DFT results

compound & space group & lab value & theory & result \\
\hline
AlZn₂Zr₃ & Cmmm, no. 65 & - & r2SCAN & theoretical band gap 0.00 eV \\
Ra2RuF8 & C2/m & - & r2SCAN & avg. Bader vol. (Ra) 28.7 Å³; avg. Bader vol. (Ru) 10.7 Å³; avg. Bader vol. (F) 16.6 Å³ \\
C13H24ClNO & P-1 & - & r2SCAN+rVV10 & absolute value of eQV_zz/h at the nitrogen nucleus 0.223 MHz; highest zero-field quadrupole resonance frequency of the N nuclei 0.219 MHz; Vzz at the Cl nucleus 1.86 ×10²¹ V/m²; electric field gradient asymmetry η at the chlorine nucleus 0.50; absolute value of eQV_zz/h at the chlorine nucleus 3.68 MHz; highest zero-field quadrupole resonance frequency of the Cl nuclei 1.91 MHz \\
Ga₃Ni₃Zn & R3̄m, no. 166 & Ga3Ni3Zn (Ia-3d): volume = 13.33 Å³/atom (diffraction) & r2SCAN & volume 13.1 Å3/atom \\
Ca3Mg2Sb4 & C2/m & - & r2SCAN+rVV10 & ΔEf -0.92 eV/atom \\
BaIn₂SrZn₂ & P3̄m1, no. 164 & - & r2SCAN & absolute value of eQV_zz/h at the strontium nucleus 22.8 MHz; highest zero-field quadrupole resonance frequency of the Sr nuclei 3.81 MHz; Vzz at the Zn nucleus 6.08 ×10²¹ V/m²; electric field gradient asymmetry η at the zinc nucleus 0.00; absolute value of eQV_zz/h at the zinc nucleus 17.9 MHz; highest zero-field quadrupole resonance frequency of the Zn nuclei 5.38 MHz \\
AlHfRu₂ & Fm3̄m, no. 225 & - & r2SCAN & dNN(Ru–Al) 2.70 angstrom; dNN(Ru–Hf) 2.70 angstrom \\
C30H28N2O4S4 & P-1 & - & HSE06 & theoretical band gap 1.79 eV \\
Cr₂Li₃S₆Zr & C2/m, no. 12 & - & r2SCAN & Vzz at the Cr nucleus 2.88 ×10²¹ V/m²; electric field gradient asymmetry η at the chromium nucleus 0.11; absolute value of eQV_zz/h at the chromium nucleus 10.5 MHz; highest zero-field quadrupole resonance frequency of the Cr nuclei 5.24 MHz; Vzz at the Zr nucleus -2.93 ×10²¹ V/m²; electric field gradient asymmetry η at the zirconium nucleus 0.06 \\
As₂BaTh & R3̄m, no. 166 & - & r2SCAN+rVV10 & average net Bader charge per Ba atom 1.33 e; average net Bader charge per Th atom 2.03 e; average net Bader charge per As atom -1.68 e \\
KP₃Zn₄ & R3̄m, no. 166 & - & r2SCAN & me* in the ab plane 0.25 m_e; me* along c 2.4 m_e \\
YRhO3 & Pnma & - & r2SCAN with spin–orbit coupling & VB spin splitting 0.00 meV; VB spin-splitting coefficient α 0.00 eV Å; conduction-band spin splitting 0.00 meV; conduction-band spin-splitting coefficient α 0.00 eV Å \\
FeIr₄Ru & Cmc2₁, no. 36 & - & r2SCAN & N(EF) including spin-orbit coupling 0.85 per eV per atom; cohesive energy with SOC 6.08 eV/atom \\
perovskite-type BLuRh₃ & - & - & r2SCAN & ε1 at 633 nm 14; absorptive part ε2 of the complex permittivity for 633 nm light 27 \\
NNaSn & P6₃mc, no. 186 & - & r2SCAN+rVV10 & bulk elastic modulus 62 GPa \\
KNd(SO4)2 & P-1 & - & r2SCAN & per-atom electron population of the occupied O(2p) states 4.9; occupied O 2p band center relative to the valence band maximum -2.64 eV \\